formula	space group	case	method	remark	result	lab value
tetragonal ZnAg₃Y₄	P4/mmm	-	PET-OMat-S (machine-learned potential)	-	lowest q = 0 optical phonon frequency ν_opt (minus sign if imaginary) 50.33 cm-1	-
TiRh7	Fm-3m	neutral Rh-on-Ti antisite, 32-atom cell	TASK	-	mean density of states in a window of roughly ±0.4 eV centred on EF 1.044 states/eV per atom	-
CsRbSe	P4/nmm	-	DFT (r2SCAN)	-	GH 5.83 GPa; Hill Young's modulus EH 15.39 GPa; elastic stiffness constant C11 21.75 GPa; elastic stiffness constant C12 11.83 GPa; elastic stiffness constant C13 9.57 GPa; elastic stiffness constant C33 23.46 GPa	-
rhombohedral TiBaH₄	R3̄m	-	hybrid DFT (HSE06)	doubtful: the cell's symmetry or starting geometry may have kept it from a lower structure	mean density of states in a window of roughly ±0.4 eV centred on EF 0.304 states/eV per atom	-
ZrTi6Ge4	C2/m	Al substituting for Ge (10-fold site), 1 in 12	hybrid DFT (HSE06)	-	mean density of states in a window of roughly ±0.4 eV centred on EF 0.625 states/eV per atom	-
orthorhombic VTi₃C₃	Cmcm	Ta substituting for Ti (Ta_{Ti}) (site 2 of 2), site fraction 1/12	vdW-DF-cx	doubtful: it includes the strain energy of another functional's geometry	ΔE_sub 0.06 eV	-
orthorhombic CrFr₂Se₂	Ibam	Cu substituting for Cr (Cu_{Cr}), site fraction 1/6	DFT (r2SCAN)	-	mean density of states in a window of roughly ±0.4 eV centred on EF 0.356 states/eV per atom; spin polarisation of the electronic states near the Fermi level 99.43 %; total magnetic moment per cell 19 μ_B; maximum spin magnetic moment on a single atom 3.622 μ_B	-
hexagonal Hg₂La	P6/mmm	-	DFT-PBEsol	-	cell volume per atom 25.2 Å³/atom	volume 25.83 Å³/atom (diffraction)
In2B2As3Sb	Cm	(010) surface, 3.7 Å film	DFT-PBEsol	-	γ_surf 0.40 J m⁻²	-
(112̄0)-oriented trigonal Ni₂SrF₆ surface	P3̄1m	d_slab = 5.2 Å	PBEsol+DMFT	-	maximum long-time d-shell magnetic moment in the paramagnetic phase 1.932 μ_B; maximum short-time (τ = 0) d-shell moment 1.949 μ_B	-
monoclinic GeTeSe	P2₁/c	-	HSE06+D3(BJ)	-	computed band gap Eg 0.89 eV	-
Y3Ir2NiAl3	P-62m	(10-10) surface, 6.0 Å film	PBEsol+DMFT	-	computed band gap Eg 0.00 eV	-